DFT results

| Crystal | Space group | Case | Functional | Result | experiment |
|---|---|---|---|---|---|
| ZnLi<sub>2</sub>Si | No. 216 | - | PBE | mean atomic volume 13.8 A^3/atom | ZnLi2Si (P-3m1): volume 16.06 Å³/atom (diffraction) |
| TlTi<sub>6</sub>Sb | No. 200 | - | r2SCAN | enthalpy of formation -0.25 eV per atom | - |
| IrSn2 | Fm-3m | - | PBE | enthalpy of formation -0.27 eV per atom | - |
| RuAgF<sub>8</sub> | No. 227 | - | PBE | mean atomic volume 14.4 A^3/atom | - |
| LaScB<sub>2</sub>O<sub>6</sub> | No. 5 | - | r2SCAN | enthalpy of formation -3.26 eV per atom | - |
| Al<sub>3</sub>ZnNaAs<sub>4</sub> | No. 215 | - | HSE06 | calculated E<sub>g</sub>^dir 1.98 eV | - |
| vanadium trichloride | No. 148 | - | r2SCAN+rVV10 | ρ<sub>calc</sub> 2.92 g/cc; decomposition energy ΔE<sub>d</sub> (compound minus competing phases) -53 meV/atom; cohesive energy 3.91 eV per atom | density 2.87 g/cm³ (X-ray density), cohesive energy 3.76 eV per atom (heats of formation) |
| vanadyl arsenate | No. 85 | element: Li | r2SCAN | average Li intercalation voltage 3.36 V; specific capacity Q at full Li insertion 126 mAh/g | - |
| Mn<sub>7</sub>PrO<sub>12</sub> | No. 204 | - | r2SCAN+U | ρ<sub>calc</sub> 5.70 g/cc; decomposition energy ΔE<sub>d</sub> (compound minus competing phases) 10 meV/atom; density of states at the Fermi energy 0.14 per eV per atom | - |
| PbCl4 | Pmmn | - | PBE | ρ<sub>calc</sub> 3.67 g/cc; decomposition energy ΔE<sub>d</sub> (compound minus competing phases) 22 meV/atom; cohesive energy 2.44 eV per atom | - |
| CaCu5-type Fe<sub>5</sub>Y | - | - | r2SCAN | mean atomic volume 15.0 A^3/atom | volume 13.90 Å³/atom (diffraction) |
| natroxalate (sodium ethanedioate) | - | - | HSE06 | calculated E<sub>gap</sub> 5.18 eV | - |
| AlScAs<sub>2</sub> | No. 122 | - | r2SCANh | net magnetic moment μ 0.00 Bohr magnetons per atom | - |
| Ru<sub>3</sub>Mn<sub>3</sub>GeAs<sub>2</sub> | No. 189 | - | r2SCAN | maximum on-site magnetic moment 3.90 Bohr magnetons; μ<sub>0M</sub> 1.17 T; absolute value of the spin polarization at E<sub>F</sub> 11 %; E(lowest non-FM order) − E(FM) 44 meV per magnetic atom | - |
| Cd<sub>4</sub>NaP<sub>3</sub> | No. 166 | - | a fit to the RPA's screening (on r2SCAN's bands) | inverse screening length μ 1.20 Å⁻¹ | - |
| ScTlF<sub>4</sub> | No. 15 | - | r2SCAN+rVV10 | mean atomic volume 15.8 A^3/atom | - |